Ba2ReO5 (Pnma): theory against experiment

Volume: calculated: r²SCAN 15.22 Å³/atom | lab: 15.08 Å³/atom (diffraction)